Computed values

Within PBE+D4, BrIn2Sb [P-6m2, no. 187] (at a pressure of 4 GPa) is found to have a N(E) within ~0.2 eV of EF of 0.371 states/eV per atom.
Within DFT-PBEsol, InSSeTl [P4/mmm, no. 123] is found to have a mean atomic volume of 24.6 Å3/atom.
Within TPSS, AlAsGaN [Cm, no. 8] (Cm-ordered, unlike-pair fraction 50%) (remark: doubtful: it includes the strain energy of another functional's geometry) is found to have an energy relative to the Pm ordering of -0.728 meV atom⁻¹.
AlFe5Ho2Y3 [Cmcm, no. 63] was studied in DFT-PBE, where its cell parameter a equals 4.226 Å, its unit-cell edge length b equals 10.12 Å and its unit-cell parameter c equals 20.32 Å.
OSn [Cmce, no. 64] was studied in DFT (LDA) (remark: doubtful: it includes the strain energy of another functional's geometry), where its formation energy equals -1.38 eV per atom. Measurements on OSn (P4/nmm) find a formation enthalpy of -69.1 kcal/mol (298 K).
Within DFT-r2SCAN, AlBN2 [P-4m2, no. 115] is found to have a mean atomic volume of 8.1 Å3/atom.
PbGeO2 [P4/nmm] was studied in rev-vdW-DF2, where its mean atomic volume equals 17.6 Å3/atom.
CoO2Zn [P3m1, no. 156] (magnetic moments reversed on every other (0001) plane) was studied in DFT-PBEsol, where its largest atomic spin magnetic moment equals 2.484 μ_B and its energy relative to the ferromagnetically initialized state equals 0.42 meV per Co atom.
MgZn3O4 [P3m1] was studied in DFT-PBEsol (remark: without LO-TO splitting), where its maximum zone-center phonon frequency (no LO-TO splitting) equals 586 cm-1.
CN2Ta6 [C2/m, no. 12] ((001) plane strained biaxially by -1.2%) was studied in DFT-PBEsol, where its mean atomic volume equals 13.2 Å3/atom.
B-type O3Sc2 [C2/m, no. 12] (uniaxially strained by +1.5% along [001]) was studied in rigid-ion Morse (force field), where its E(ε) − E(0) equals 2.592 meV atom⁻¹ and its uniaxial stress (tension positive) equals 4.807 GPa.
Within DFT-PBEsol, Ti2SiGe3 [P3m1] is found to have a N(E) within ~0.2 eV of EF of 0.468 states/eV per atom.
211 MAX phase AlCNb2 was studied in LAK, where its N(E) within ~0.2 eV of EF equals 0.359 states/eV per atom.
Within DFT-r2SCAN, BGe2Nb [P3m1, no. 156] (cell parameters taken from VBGe2) (remark: without LO-TO splitting) is found to have a maximum zone-center phonon frequency (no LO-TO splitting) of 426 cm-1.
Within DFT-HSE06, La2MnO6Sn [Fm-3m, no. 225] (at a pressure of 10 GPa) is found to have a largest atomic spin magnetic moment of 3.949 μ_B.
Co2NiSn2S2 [C2/m] (-0.75% biaxial strain in the (001) plane) was studied in DFT-PBE, where its mean atomic volume equals 16.0 Å3/atom.
4H-CSi (initially P63mc, polymorph 2) was studied in non-SCC DFTB (tight binding), where its mean atomic volume equals 10.5 Å3/atom. In experiments on CSi (R3m), the volume is 10.33 Å³/atom (diffraction).
Within DFT-r2SCAN, Zr2Nb3N5 [I4/mmm] is found to have a computed Eg of 0.00 eV.
Within EAM (force field), CoTaTi [P3m1, no. 156] is found to have a minimum optical phonon frequency ω_min at the Γ point (imaginary modes negative) of 70.52 cm-1.
Within DFT (LDA), MoS3Se5W3 [Cm, no. 8] is found to have a computed minimum direct band gap of 1.298 eV.
C5Ta3Ti2 [I4/mmm, no. 139] was studied in DFT-PBEsol, where its N(E) within ~0.2 eV of EF equals 0.304 states/eV per atom.
Within PET-OMat-S (machine-learned potential), Cs2CdSe2O6 [R-3m] (+0.75% biaxial strain in the (10-10) plane) is found to have a mean atomic volume of 19.9 Å3/atom. When unstrained Cs2CdSe2O6 (R-3m) is measured, the volume is 18.52 Å³/atom (298 K, diffraction).
Bi3GeS7Sb [P3m1, no. 156] was studied in HSE03, where its computed minimum direct band gap equals 0.909 eV.
Al4N5Y [Immm, no. 71] was studied in MACE-MPA-0+D3(BJ) (machine-learned potential), where its bulk modulus K equals 225 GPa.
Cr5B2Si [I4/mcm] was studied in PET-OMat-S (machine-learned potential), where its mean atomic volume equals 10.1 Å3/atom.
Pb2BiNbO6 [P4/mmm] was studied in DFT-r2SCAN, where its N(E) within ~0.2 eV of EF equals 0.174 states/eV per atom.
briartite (Cu2FeGeS4) (uniaxially strained by -0.8% along [001]) was studied in DFT-PBE (remark: not the ground state), where its cell parameter a equals 5.348 Å, its unit-cell parameter c equals 10.48 Å, its crystal density equals 4.251 g cm⁻³, its mean distance to the closest neighbouring atom equals 2.298 Å, its shortest Fe–neighbor distance in the first coordination shell equals 2.301 Å and its longest Fe bond length in the first coordination shell equals 2.301 Å. As measured, unstrained Cu2FeGeS4 (briartite, stannite type, I-42m) has a = 5.325, c = 10.53 Å. As measured, unstrained Cu2FeGeS4 (tetragonal, I-42m) has a density of 4.26 g/cm³ (X-ray density).
Within HSE06@PBE, GeO6Si2 [C2, no. 5] ((001) plane strained biaxially by -1.6%) is found to have a computed Eg of 6.74 eV.
Within MACE-MPA-0 (machine-learned potential), Fe3IrNi2B6 [Amm2] is found to have a minimum optical phonon frequency ω_min at the Γ point (imaginary modes negative) of 85.63 cm-1.
α-F2Pb was studied in HSE06@PBE, where its computed Eg equals 5.48 eV. When F2Pb (CaF2 type, Fm-3m) is measured, the band gap is 5.0 eV (approximate).
HfZrO4 [Cmmm] (+2% uniaxial strain along [100]) was studied in DFT-PBEsol, where its E(ε) − E(0) equals 5.620 meV atom⁻¹ and its uniaxial stress (tension positive) equals 7.418 GPa.
Within PET-OMat-S (machine-learned potential), ordered In0.5Ga0.5N [P-4m2, no. 115] (uniaxially strained by -1% along [100]) is found to have a mean atomic volume of 13.7 Å3/atom.